DFT results

[r²SCANh] rock-salt CaO in Fm-3m: formation energy = -3.22 eV/atom [measured: formation enthalpy -635.5 kJ/mol (cubic, 293 K)]
[DFT (r2SCAN)] FeSi in Pm-3m: bulk modulus = 271 GPa [measured: bulk modulus 225 GPa (powder, experimental equation of state to 67 GPa)]
[r²SCAN+rVV10] HgZnGe2As4 in No. 82: free path beyond which half of the heat is carried at 300 K by the Boltzmann equation in r2SCAN = 93.5 nm, share of the heat-carrying phonons' scattering that is by four-phonon collisions at 300 K by the Boltzmann equation in r2SCAN = 17.5 %
[DFT (r2SCAN)] PrGeH in No. 63 (remark: without scattering by electrons; metallic, and in good metals electrons carry most of the heat; the lattice part leaves out scattering by electrons, so may be too high): lattice thermal conductivity along a at 300 K by the Boltzmann equation in r2SCAN = 12.67 W/(m K), lattice thermal conductivity along b at 300 K by the Boltzmann equation in r2SCAN = 7.64 W/(m K), lattice thermal conductivity along c at 300 K by the Boltzmann equation in r2SCAN = 16.64 W/(m K), mean lattice thermal conductivity with one isotope of each element at 300 K by the Boltzmann equation in r2SCAN = 13.00 W/(m K), lattice thermal conductivity in its best direction at 300 K by the Boltzmann equation in r2SCAN = 16.64 W/(m K)
[DFT (r2SCAN)] Ba2V3O9 in No. 4: magnetic moment = 0.00 μB/atom
[hybrid DFT (HSE06)] Sr4ZrN4 in No. 2: calculated band gap = 1.79 eV
[DFT (r2SCAN)] Cs12K3Au4 in Im-3m: largest atomic moment = 0.10 μB, magnetisation = 0.00 T, size of the spin polarisation at Fermi level = 0.00 %
[DFT (r2SCAN)] Sc3GeSe2 in Immm: resistivity at 300 K of a square wire 8 nm wide in r2SCAN, with any correction for spin-orbit coupling = 30.0 μΩ cm, Drude lifetime of the electrons at 300 K in r2SCAN, with any correction for spin-orbit coupling = 16.0 fs, phonon-limited resistivity at 77 K by Ziman's formula in r2SCAN, with any correction for spin-orbit coupling = 2.28 μΩ cm, plasma energy in r2SCAN, with any correction for spin-orbit coupling = 3.95 eV, rise of the phonon-limited resistivity with temperature at 300 K in r2SCAN, with any correction for spin-orbit coupling = 0.379 % per K, ratio of the highest to the lowest resistivity by direction = 1.22